Q: What does DFT (PBE) give for rhombohedral CdInAlO4 in R3m?
A: The B0 is 151 GPa.

Q: What does DFT (PBE) give for the (0001) surface of α-quartz SiO2 in P3121 (9.1 Å film)?
A: The conduction band minimum below the vacuum level is 4.6 eV.
As measured, SiO2 (phase not stated) has an electron affinity of 0.9 eV.

Task: estimate the DFT-LDA result for cubic ordered In0.75Ga0.25Sb in P-43m.
Answer: ρ 5.810 g/cm³, mean nearest-neighbour (NN) spacing 2.706 Å, length of lattice vector a 6.362 Å, mean In–neighbor distance (4 nearest neighbors) 2.789 Å and mean Ga–neighbor distance (4 nearest neighbors) 2.657 Å

Q: What does DFT (PBEsol) give for the (11-20) surface of Lu2Pt2BiSb in R3m (9.2 Å film)?
A: The surface energy per unit area is 1.3 J/m².

Q: What does SevenNet-l3i5 (machine-learned potential) give for tetragonal GeO2?
A: The atomic volume is 10 Å³ per atom.
In the lab, it shows a volume of 9.26 Å³/atom (diffraction).

Task: estimate the SevenNet-l3i5+D3(BJ) (machine-learned potential) result for monoclinic ordered In0.25Al0.75As0.75Sb0.25 in Cm.
Answer: aggregate shear-wave velocity VS 2.378 km/s and Debye temperature from elastic constants 268.3 K

Q: What does rVV10 give for neutral interstitial copper in cubic Ca3PI3 in I4132 (28-atom simulation cell) (remark: doubtful)?
A: The total magnetization of the cell is 0.152 μ_B and the largest on-site spin moment is 0.006 μ_B.

Task: estimate the DFT (PBEsol) result for oxygen substituting for carbon in trigonal TaWC in P3m1 (1 of 9 replaced).
Answer: substitution energy E_sub -0.1 eV

Task: estimate the DFT (PBE) result for monoclinic ordered Mg1.5Zn1.5Ga0.5Al1.5O6 in Cm.
Answer: atomic volume 11 Å³ per atom

Q: What does SevenNet-l3i5 (machine-learned potential) give for Ta6HgSn in Pm-3?
A: The B0 is 186 GPa.

Q: What does r²SCAN+D3(BJ) give for a neutral Te vacancy (site 4 of 5) in Sb6SeTe8 in Cm (30-atom cell)?
A: The average displacement of first-nearest-neighbor atoms away from the defect site is -0.072 Å and the largest host-atom relaxation distance is 0.304 Å.

Task: estimate the WC result for a neutral Ti vacancy (site 1 of 2) in HfTi3O8 in Cmmm (24-atom cell).
Answer: total magnetization of the cell 3.972 μ_B and largest on-site spin moment 0.526 μ_B

Q: What does vdW-DF-cx give for gallium substituting for tin in tetragonal KLiSnN2 in P-4m2 (1 of 6 replaced)?
A: The total magnetization of the cell is 1 μ_B and the largest on-site spin moment is 0.151 μ_B.

Task: estimate the DFT (PBEsol) result for trigonal MgZn2S2Se in P3m1.
Answer: length of lattice vector a 3.920 Å and c-axis length 9.643 Å

Task: estimate the HSE06 hybrid DFT result for a sheet of SnO in Pmn21 (4 layers).
Answer: conduction band minimum below the vacuum level 3.1 eV
When SnO (P4/nmm) is measured, the electron affinity is 3.8 eV (printed film about 4 nm thick, UPS).

Q: What does CHGNet 0.3.0 (machine-learned potential) give for a (100)-oriented tetragonal CeFeSi surface in P4/nmm (6.0 Å thick layer)?
A: The surface energy per unit area is 0.9 J/m².